## CsCl-type RhBe
PET-OMAD-S (machine-learned potential) results
atomic volume: 10.4 Å³/atom

## orthorhombic TiMoGe2Si2 (#22)
r2SCAN results
atomic volume: 14.6 Å³/atom

## cubic LiZr (#221)
RPBE results
atomic volume: 19.6 Å³/atom

## B4 ZnO, -2.4% isotropic strain within the (0001) plane
r2SCAN+rVV10 results
atomic volume: 11.5 Å³/atom
expt.: unstrained ZnO (P63mc): volume 11.90 Å³/atom (293 K, diffraction)

## AlB2-type ScB2, under 10 GPa
PBEsol results
atomic volume: 9.4 Å³/atom
expt.: ScB2 (P6/mmm) at ambient pressure: volume 10.08 Å³/atom (diffraction)

## tetragonal MoBeO4 (#82)
PBEsol results
atomic volume: 19.7 Å³/atom

## cubic SrF2 (#225), under 12 GPa
PBE results
atomic volume: 14.7 Å³/atom
expt.: SrF2 (Fm-3m) at ambient pressure: volume 16.26 Å³/atom (diffraction)

## antifluorite Na2Se (#225), +1% isotropic strain within the (001) plane
PBE results
atomic volume: 27.0 Å³/atom
expt.: unstrained Na2Se (Fm-3m): volume 26.31 Å³/atom (diffraction)

## trigonal Ti2NbC3 (#164)
PBEsol results
atomic volume: 10.3 Å³/atom

## B1 AgCl
PBE results
atomic volume: 22.1 Å³/atom
expt.: volume 21.33 Å³/atom (diffraction)

## cubic CdF2
PBEsol results
atomic volume: 13.1 Å³/atom
expt.: volume 13.03 Å³/atom (diffraction)

## CaGaGeH (P3m1)
LDA results
atomic volume: 16.4 Å³/atom
expt.: volume 17.90 Å³/atom (diffraction)

## γ-MoC (#187)
CHGNet 0.3.0 (machine-learned potential) results
atomic volume: 10.5 Å³/atom

## NbP (P-6m2)
PBE+rVV10L results
atomic volume: 15.9 Å³/atom

## trigonal Al3Pt2 (#164), +3% isotropic strain within the (0001) plane
PW91 results
atomic volume: 17.0 Å³/atom

## In (R-3m)
PBEsol results
atomic volume: 26.0 Å³/atom
expt.: In (I4/mmm): volume 25.49 Å³/atom (diffraction)